First-principles data

With PW91, we obtain for zinc-blende InP in F-43m a polycrystalline Poisson's ratio ν (Hill average) of 0.278, an estimated Vickers hardness (empirical correlation) of 4.808 GPa, a longitudinal wave speed cL in a polycrystal of 4.734 km/s, a polycrystalline shear wave velocity of 2.627 km/s and a Debye temperature from elastic wave velocities of 293.2 K. Experimentally, InP (F-43m) has a Poisson's ratio of 0.369 (zincblende, 300 K, stress and strain within {111} plane; derived from measured elastic constants, ultrasonic wave velocity), a nanoindentation hardness of 5.1 GPa, a longitudinal speed of sound of 5.13 km/s (zincblende, 300 K), a transverse speed of sound of 3.1 km/s (zincblende, 300 K) and a Debye temperature of 321 K.
With PBE+D3(BJ), we obtain for CsH in Pm-3m a polycrystalline Poisson's ratio ν (Hill average) of 0.206, a longitudinal wave speed cL in a polycrystal of 2.572 km/s, a polycrystalline shear wave velocity of 1.566 km/s and a Debye temperature from elastic wave velocities of 171.2 K.
Calculations on CsCl-type IrAl with DFT-PBEsol yield a polycrystalline Poisson's ratio ν (Hill average) of 0.325, a longitudinal wave speed cL in a polycrystal of 5.274 km/s, a polycrystalline shear wave velocity of 2.684 km/s and a Debye temperature from elastic wave velocities of 376.9 K.
With SCAN, we obtain for Na3AuO in Pm-3m a polycrystalline Poisson's ratio ν (Hill average) of 0.239, a longitudinal wave speed cL in a polycrystal of 3.689 km/s, a polycrystalline shear wave velocity of 2.161 km/s and a Debye temperature from elastic wave velocities of 269.2 K.
With DFT-r2SCAN, we obtain for La3Pb in Pm-3m a polycrystalline Poisson's ratio ν (Hill average) of 0.288, a longitudinal wave speed cL in a polycrystal of 2.983 km/s, a polycrystalline shear wave velocity of 1.628 km/s and a Debye temperature from elastic wave velocities of 169.0 K.
Calculations on Mg3CuO4 in Pm-3m with DFT (LDA) yield a polycrystalline Poisson's ratio ν (Hill average) of 0.222, a longitudinal wave speed cL in a polycrystal of 8.669 km/s, a polycrystalline shear wave velocity of 5.184 km/s and a Debye temperature from elastic wave velocities of 819.9 K.
Calculations on cubic CsSnCl3 in Pm-3m with DFT-r2SCAN yield a polycrystalline Poisson's ratio ν (Hill average) of 0.314, a longitudinal wave speed cL in a polycrystal of 3.434 km/s, a polycrystalline shear wave velocity of 1.788 km/s and a Debye temperature from elastic wave velocities of 182.6 K.
Calculations on zinc-blende GaAs with DFT-PBE yield a polycrystalline Poisson's ratio ν (Hill average) of 0.221, an estimated Vickers hardness (empirical correlation) of 5.877 GPa, a longitudinal wave speed cL in a polycrystal of 4.680 km/s, a polycrystalline shear wave velocity of 2.802 km/s and a Debye temperature from elastic wave velocities of 319.0 K. As measured, GaAs (F-43m) has a Poisson's ratio of 0.24, a Knoop hardness of 7.35 GPa (Knoop microindentation), a longitudinal speed of sound of 5.24 km/s, a transverse speed of sound of 3.35 km/s (300 K) and a Debye temperature of 344 K (0 K).
Calculations on TiTaRu2 in Fm-3m with DFT-PBE yield a polycrystalline Poisson's ratio ν (Hill average) of 0.358, a longitudinal wave speed cL in a polycrystal of 5.327 km/s, a polycrystalline shear wave velocity of 2.503 km/s and a Debye temperature from elastic wave velocities of 337.8 K.
With DFT-PBE, we obtain for rock-salt BaO in Fm-3m a polycrystalline Poisson's ratio ν (Hill average) of 0.282, a longitudinal wave speed cL in a polycrystal of 4.452 km/s, a polycrystalline shear wave velocity of 2.452 km/s and a Debye temperature from elastic wave velocities of 292.0 K. Experimentally, it has a Poisson's ratio of 0.297 (rock salt, 298 K, adiabatic, Hill average of single-crystal constants, ultrasonic pulse), a longitudinal speed of sound of 4.528 km/s (rock salt, 296 K, adiabatic, Hill average of single-crystal constants, ultrasonic pulse), a transverse speed of sound of 2.476 km/s (rock salt, 296 K, adiabatic, Hill average of single-crystal constants, ultrasonic pulse) and a Debye temperature of 370 K (rock salt, calorimetric, from very high temperature heat capacity).
Calculations on SrPbTi2O6 in Fm-3m with DFT-PBE yield a polycrystalline Poisson's ratio ν (Hill average) of 0.259, a longitudinal wave speed cL in a polycrystal of 6.831 km/s, a polycrystalline shear wave velocity of 3.896 km/s and a Debye temperature from elastic wave velocities of 557.2 K.
Calculations on ScN in Fm-3m with DFT (LDA) yield a polycrystalline Poisson's ratio ν (Hill average) of 0.192, a longitudinal wave speed cL in a polycrystal of 10.16 km/s, a polycrystalline shear wave velocity of 6.269 km/s and a Debye temperature from elastic wave velocities of 931.1 K. When ScN (Fm-3m) is measured, the Debye temperature is 721 K.
With DFT-r2SCAN, we obtain for full-Heusler NbFe2Al in Fm-3m a polycrystalline Poisson's ratio ν (Hill average) of 0.236, a longitudinal wave speed cL in a polycrystal of 7.489 km/s, a polycrystalline shear wave velocity of 4.399 km/s and a Debye temperature from elastic wave velocities of 621.2 K.
Calculations on PbSnO3 in Pm-3m (on the lattice of PbTiO3) with DFT-PBE yield a polycrystalline Poisson's ratio ν (Hill average) of 0.292, a longitudinal wave speed cL in a polycrystal of 6.232 km/s, a polycrystalline shear wave velocity of 3.380 km/s and a Debye temperature from elastic wave velocities of 483.7 K.
With DFT (LDA), we obtain for C in Fd-3m a polycrystalline Poisson's ratio ν (Hill average) of 0.074, an estimated Vickers hardness (empirical correlation) of 83.14 GPa, a longitudinal wave speed cL in a polycrystal of 18.20 km/s, a polycrystalline shear wave velocity of 12.34 km/s and a Debye temperature from elastic wave velocities of 2268 K. As measured, it has a Poisson's ratio of 0.07 (diamond, indenter), a microindentation hardness of 8000 kgf/mm², or 78.45 GPa (diamond, 50 g load), a longitudinal speed of sound of 18000 m/s (diamond), a transverse speed of sound of 12.31 km/s (cubic, 298 K, quasi-isotropic) and a Debye temperature of 1840 K (diamond, measured at about half the Debye temperature).
With DFT (LDA), we obtain for gray tin (Sn) a polycrystalline Poisson's ratio ν (Hill average) of 0.249, an estimated Vickers hardness (empirical correlation) of 4.154 GPa, a longitudinal wave speed cL in a polycrystal of 3.710 km/s, a polycrystalline shear wave velocity of 2.145 km/s and a Debye temperature from elastic wave velocities of 221.1 K. Measurements on it find a Debye temperature of 210 K (gray, calorimetric, low-temperature limit). Measurements on Sn (I41/amd) find a Poisson's ratio of 0.33 (293 K, annealed), a Vickers hardness of 7.2 kgf/mm², or 0.0706 GPa (polycrystal, 99.8% Sn, cast), a longitudinal speed of sound of 3.32 km/s (polycrystal, 295 K) and a transverse speed of sound of 1.67 km/s (293 K, isotropic solid).
With DFT-PBE, we obtain for LuIn3 in Pm-3m a polycrystalline Poisson's ratio ν (Hill average) of 0.312, a longitudinal wave speed cL in a polycrystal of 3.104 km/s, a polycrystalline shear wave velocity of 1.623 km/s and a Debye temperature from elastic wave velocities of 185.9 K. Experiment gives LuIn3 (Pm-3m) a Debye temperature of 151 K (AuCu3 type, single crystal, Bloch-Grüneisen fit to resistivity).
Calculations on cubic PbTiO3 with DFT-PBE yield a polycrystalline Poisson's ratio ν (Hill average) of 0.276, a longitudinal wave speed cL in a polycrystal of 6.041 km/s, a polycrystalline shear wave velocity of 3.362 km/s and a Debye temperature from elastic wave velocities of 480.3 K. As measured, PbTiO3 (phase not stated) has a Poisson's ratio of 0.2 (approximate, ceramic with PbTiO3 main phase). As measured, PbTiO3 (P4mm) has a Debye temperature of 337 K (polycrystal, calorimetric, specific heat).
Calculations on ordered Si0.875Ge0.125 in P-43m with DFT (LDA) yield a polycrystalline Poisson's ratio ν (Hill average) of 0.230, an estimated Vickers hardness (empirical correlation) of 9.337 GPa, a longitudinal wave speed cL in a polycrystal of 7.954 km/s, a polycrystalline shear wave velocity of 4.708 km/s and a Debye temperature from elastic wave velocities of 571.7 K.
Calculations on CdSc2O4 in Fd-3m with DFT-PBE yield a polycrystalline Poisson's ratio ν (Hill average) of 0.322, a longitudinal wave speed cL in a polycrystal of 6.763 km/s, a polycrystalline shear wave velocity of 3.467 km/s and a Debye temperature from elastic wave velocities of 486.7 K.
With DFT-PBEsol, we obtain for cubic BaZrO3 (on the lattice of SrZrO3) a polycrystalline Poisson's ratio ν (Hill average) of 0.264, a longitudinal wave speed cL in a polycrystal of 7.205 km/s, a polycrystalline shear wave velocity of 4.080 km/s and a Debye temperature from elastic wave velocities of 559.2 K. As measured, unstrained BaZrO3 (Pm-3m) has a Poisson's ratio of 0.237 (polycrystal, 96% dense, 298 K) and a Debye temperature of 544 K (from elastic constants, ultrasonic pulse echo).
With DFT (LDA), we obtain for cubic perovskite CsCaF3 in Pm-3m a polycrystalline Poisson's ratio ν (Hill average) of 0.280, a longitudinal wave speed cL in a polycrystal of 4.991 km/s, a polycrystalline shear wave velocity of 2.759 km/s and a Debye temperature from elastic wave velocities of 354.7 K.
With DFT (LDA), we obtain for BaPbSO6 in F-43m a polycrystalline Poisson's ratio ν (Hill average) of 0.357, a longitudinal wave speed cL in a polycrystal of 5.228 km/s, a polycrystalline shear wave velocity of 2.463 km/s and a Debye temperature from elastic wave velocities of 335.7 K.
With DFT-PBEsol, we obtain for half-Heusler HfCoBi a polycrystalline Poisson's ratio ν (Hill average) of 0.275, a longitudinal wave speed cL in a polycrystal of 4.283 km/s, a polycrystalline shear wave velocity of 2.385 km/s and a Debye temperature from elastic wave velocities of 296.0 K.
With DFT-PBE, we obtain for Cs2NaYF6 in Fm-3m (on the lattice of Cs2NaBiF6) a polycrystalline Poisson's ratio ν (Hill average) of 0.267, a longitudinal wave speed cL in a polycrystal of 3.206 km/s, a polycrystalline shear wave velocity of 1.809 km/s and a Debye temperature from elastic wave velocities of 219.3 K.
Calculations on Mg4SnSiO8 in F-43m with DFT-PBE yield a polycrystalline Poisson's ratio ν (Hill average) of 0.278, a longitudinal wave speed cL in a polycrystal of 7.847 km/s, a polycrystalline shear wave velocity of 4.350 km/s and a Debye temperature from elastic wave velocities of 654.5 K.
With DFT-PBEsol, we obtain for Ti3Sn in Pm-3m a polycrystalline Poisson's ratio ν (Hill average) of 0.365.
With DFT-PBEsol, we obtain for Ba3PbO in Pm-3m (on the lattice of Sr3PbO) a polycrystalline Poisson's ratio ν (Hill average) of 0.295, a longitudinal wave speed cL in a polycrystal of 4.114 km/s, a polycrystalline shear wave velocity of 2.219 km/s and a Debye temperature from elastic wave velocities of 246.5 K.
Calculations on cubic BaTiO3 with DFT-PBEsol yield a polycrystalline Poisson's ratio ν (Hill average) of 0.233, a longitudinal wave speed cL in a polycrystal of 7.390 km/s, a polycrystalline shear wave velocity of 4.363 km/s and a Debye temperature from elastic wave velocities of 617.7 K. Measurements on BaTiO3 (P4mm) find a longitudinal speed of sound of 5.65 km/s (293 K, sample density 5.5 g/cm3) and a transverse speed of sound of 3.03 km/s (density 5.5 g/cm3). Measurements on BaTiO3 (tetragonal, P4mm) find a Poisson's ratio of 0.332 (polycrystal, 293 K).
Calculations on AlN in F-43m with DFT-PBEsol yield a polycrystalline Poisson's ratio ν (Hill average) of 0.252, an estimated Vickers hardness (empirical correlation) of 17.94 GPa, a longitudinal wave speed cL in a polycrystal of 10.52 km/s, a polycrystalline shear wave velocity of 6.051 km/s and a Debye temperature from elastic wave velocities of 914.0 K. Experimentally, AlN (P63mc) has a Poisson's ratio of 0.24 (ceramic, substrate material), a longitudinal speed of sound of 11350 m/s and a Debye temperature of 1150 K (298 K). Experimentally, AlN (hexagonal, P63mc) has a Vickers hardness of 12.01 GPa. Experimentally, AlN (wurtzite, P63mc) has a transverse speed of sound of 6333 m/s.
Calculations on cubic perovskite LiBaH3 with DFT-PBE yield a polycrystalline Poisson's ratio ν (Hill average) of 0.108, a longitudinal wave speed cL in a polycrystal of 4.961 km/s, a polycrystalline shear wave velocity of 3.289 km/s and a Debye temperature from elastic wave velocities of 454.5 K.
Calculations on InAlO3 in Pm-3m with DFT-PBEsol yield a polycrystalline Poisson's ratio ν (Hill average) of 0.301, a longitudinal wave speed cL in a polycrystal of 7.049 km/s, a polycrystalline shear wave velocity of 3.759 km/s and a Debye temperature from elastic wave velocities of 581.4 K.